Crystal & Symmetry & System & measured & Functional & Remark & Incompressibility [GPa] \\
\hline
MoPd$_{6}$Zr & Pmm2 & - & - & SevenNet-l3i5 (machine-learned potential) & - & 177 \\
GaAlPSb & R3m & - & - & DFT-PBEsol & - & 66 \\
AgCd & Pm$\bar{3}$m & - & - & RPBE & - & 60 \\
Cd$_{2}$MnO$_{6}$Si & Fm$\bar{3}$m & - & - & MACE-MPA-0 (machine-learned potential) & not the ground state & 169 \\
BaO$_{6}$SnSrZr & Pmmm & - & - & rigid-ion Morse (force field) & - & 166 \\
In3GaSb2Bi2 & Cm & - & - & PET-OMat-S (machine-learned potential) & - & 33 \\
AgLiTe & P4/nmm & - & - & MACE-MPA-0 (machine-learned potential) & - & 43 \\
Ge$_{3}$Si & P$\bar{4}$m2 & - & - & GFN1-xTB (tight binding) & - & 73 \\
La$_{4}$SSe$_{3}$ & Pm$\bar{3}$m & - & - & rev-vdW-DF2 & - & 76 \\
AlRu$_{2}$Ti & Fm$\bar{3}$m & in the TiNi$_{2}$Al lattice & - & SevenNet-l3i5 (machine-learned potential) & - & 349 \\
HgMg$_{2}$SeTe$_{2}$ & I$\bar{4}$m2 & - & - & DFT-PBE & - & 37 \\
C$_{2}$NbSi & P3m1 & - & - & PET-OMat-S (machine-learned potential) & - & 186 \\
GaP$_{2}$Tl & R3m & - & - & MACE-MPA-0 (machine-learned potential) & - & 66 \\
CsCl-type RuSi & Pm-3m & - & - & DFT-PBE & - & 253 \\
Al$_{2}$As$_{3}$Ga & I$\bar{4}$m2 & in the GaAl$_{2}$P$_{3}$ lattice & - & DFT-PBEsol & - & 115 \\
FeNiPt & I4mm & - & - & EAM (force field) & - & 228 \\
CuO$_{2}$Sn & P4mm & external pressure of 2 GPa & - & PBE+D3(BJ) & - & 58 \\
GaInSb$_{2}$ & P3m1 & - & - & DFT-PBEsol & - & 46 \\
Mo$_{4}$Nb & R$\bar{3}$m & - & - & PET-OMAD-S (machine-learned potential) & - & 224 \\
KLaTi2O6 & Fm-3m & - & - & MACE-MPA-0 (machine-learned potential) & - & 182 \\
SeTe$_{2}$Zn$_{3}$ & Imm2 & - & - & DFT (LDA) & - & 56 \\
AlPt$_{3}$Zn$_{2}$ & P4/mmm & - & - & PET-OMat-S (machine-learned potential) & - & 171 \\
HfN$_{3}$NbZr & I4mm & - & - & SevenNet-l3i5 (machine-learned potential) & - & 270 \\
Ga$_{2}$NP & P$\bar{4}$m2 & - & - & DFT-PBE & - & 102 \\
Ge2SSe & Pmn21 & - & - & rev-vdW-DF2 & - & 29 \\
RbAg3BrICl2 & P4/mmm & - & - & PET-OMat-S (machine-learned potential) & - & 22 \\
B1 strontium selenide & - & - & bulk modulus 45.2 GPa (powder) & DFT-PBE & - & 41 \\
Sr2LaTaP4 & C2/m & - & - & MACE-MPA-0 (machine-learned potential) & - & 65 \\
ScAlN2 & R-3m & - & - & PET-OMAD-S (machine-learned potential) & - & 226 \\
CGeSn$_{2}$ & Cm & - & - & PET-MAD-S 1.6 (machine-learned potential) & - & 74 \\
CrHf$_{3}$N$_{4}$ & Pm$\bar{3}$m & in the Hf$_{3}$TiN$_{4}$ lattice & - & SevenNet-l3i5 (machine-learned potential) & - & 232 \\
Sc2LuAlO6 & R3 & - & - & MACE-MPA-0 (machine-learned potential) & - & 179 \\